Simulation summary

At the GFN1-xTB (tight binding) level, indium(III) phosphide shows a shear modulus (VRH average) of 25.25 GPa, an E_Hill of 67.42 GPa, an elastic tensor component C11 of 90.66 GPa, an elastic tensor component C12 of 56.72 GPa, an elastic tensor component C44 of 32.97 GPa and a VRH Poisson's ratio of 0.335. Measurements on it find a shear modulus of 34.3 GPa (isotropic average of measured elastic constants), a Young's modulus of 89 GPa, a C11 of 102.8 GPa (sphalerite), a C12 of 57.6 GPa (single crystal, 298 K), a C44 of 45.6 GPa (zincblende, 300 K) and a Poisson's ratio of 0.36.
According to SevenNet-l3i5+D3(BJ) (machine-learned potential), ordered BiSbSe0.5Te2.5 (Pm) has a shear modulus (VRH average) of 15.69 GPa, an E_Hill of 41.18 GPa and a VRH Poisson's ratio of 0.312.
According to PBEsol, CuAu-ordered InGaSb2 (P-4m2) (remark: doubtful: the k-mesh, or the interpolation on it, may be too coarse) has a shear modulus (VRH average) of 19.28 GPa, an E_Hill of 50.85 GPa, a VRH Poisson's ratio of 0.319, a polycrystalline longitudinal sound velocity of 3.589 km/s, a polycrystalline transverse sound velocity of 1.850 km/s and an elastic-constant Debye temperature TD of 195.2 K.
According to PBEsol, ordered PbSe0.8Te0.2 (R-3m) has a shear modulus (VRH average) of 29.55 GPa, an E_Hill of 74.49 GPa, an elastic tensor component C11 of 89.75 GPa, an elastic tensor component C12 of 25.66 GPa and an elastic tensor component C13 of 40.46 GPa.
According to MEAM (force field), Co6Fe (R-3m) has a shear modulus (VRH average) of 87.82 GPa, an E_Hill of 230.1 GPa, an elastic tensor component C11 of 320.3 GPa, an elastic tensor component C12 of 138.3 GPa, an elastic tensor component C13 of 136.9 GPa and an elastic tensor component C33 of 357.0 GPa.
According to SevenNet-0 (machine-learned potential), SiGeN2O (P21) has a shear modulus (VRH average) of 68.08 GPa, an E_Hill of 165.3 GPa, an energy relative to the composition-weighted average of Si2N2O and Ge2N2O in their Cmc21 forms of 2.515 meV/atom, a VRH Poisson's ratio of 0.214, a polycrystalline longitudinal sound velocity of 7.172 km/s and a polycrystalline transverse sound velocity of 4.325 km/s.
At the PBEsol level, Ta2AgLiTe6 (C2/m) shows a shear modulus (VRH average) of 28.45 GPa and an E_Hill of 72.65 GPa.
According to PET-OMAD-S+D3(BJ) (machine-learned potential), SnTiHf4S12 (P-1) has a shear modulus (VRH average) of 31.41 GPa, an E_Hill of 76.81 GPa, a highest Γ-point phonon frequency of the simulation cell of 338.2 1/cm, an energy relative to the composition-weighted average of Hf2SnS6 and Hf2TiS6 in their C2/m forms of 12.83 meV/atom and a VRH Poisson's ratio of 0.223.
At the PET-OMat-S (machine-learned potential) level, ordered W0.5Mo0.5Ni2 (C2/m) shows a shear modulus (VRH average) of 101.4 GPa and an E_Hill of 265.3 GPa.
At the PET-OMat-S (machine-learned potential) level, Mn2CoNiP2 (P21/m) shows a shear modulus (VRH average) of 88.65 GPa and an E_Hill of 227.6 GPa.
At the PET-MAD-S 1.6 (machine-learned potential) level, Ga6AsN5 (P31m) shows a shear modulus (VRH average) of 88.85 GPa, an E_Hill of 224.4 GPa, a highest Γ-point phonon frequency of the simulation cell of 651.3 1/cm, an energy relative to the composition-weighted average of GaN and GaAs in their P63mc forms of 167.3 meV/atom, a VRH Poisson's ratio of 0.263 and a Vickers hardness (empirical model) of 13.42 GPa.
According to MEAM (force field), PdNi3 (Pmmm) has a shear modulus (VRH average) of 75.44 GPa and an E_Hill of 199.5 GPa.
According to rigid-ion Morse (force field), cubic strontium tin oxide has a shear modulus (VRH average) of 92.97 GPa, an E_Hill of 232.5 GPa, an elastic tensor component C11 of 288.4 GPa, an elastic tensor component C12 of 88.64 GPa, an elastic tensor component C44 of 88.63 GPa and a VRH Poisson's ratio of 0.250.
At the PET-OMAD-S (machine-learned potential) level, In3PAs2 (Imm2) shows a shear modulus (VRH average) of 27.09 GPa, an E_Hill of 70.03 GPa, a VRH Poisson's ratio of 0.292, a Vickers hardness (empirical model) of 4.091 GPa, a polycrystalline longitudinal sound velocity of 4.162 km/s and a polycrystalline transverse sound velocity of 2.254 km/s.
According to PET-OMat-S (machine-learned potential), Ti8Mn4Be3Os (Pm-3m) has a shear modulus (VRH average) of 64.98 GPa, an E_Hill of 171.0 GPa, a highest Γ-point phonon frequency of the simulation cell of 458.9 1/cm, an energy relative to the composition-weighted average of Ti2MnOs and Ti2MnBe in their Fm-3m forms of 10.31 meV/atom, a VRH Poisson's ratio of 0.316 and a polycrystalline longitudinal sound velocity of 6.151 km/s.
At the MACE-MPA-0 (machine-learned potential) level, BiNa4Sb3Se8 (R-3m) shows a shear modulus (VRH average) of 18.71 GPa, an E_Hill of 47.57 GPa, a highest Γ-point phonon frequency of the simulation cell of 182.8 1/cm and an energy relative to the composition-weighted average of NaBiSe2 and NaSbSe2 in their Fd-3m forms of -1.463 meV/atom.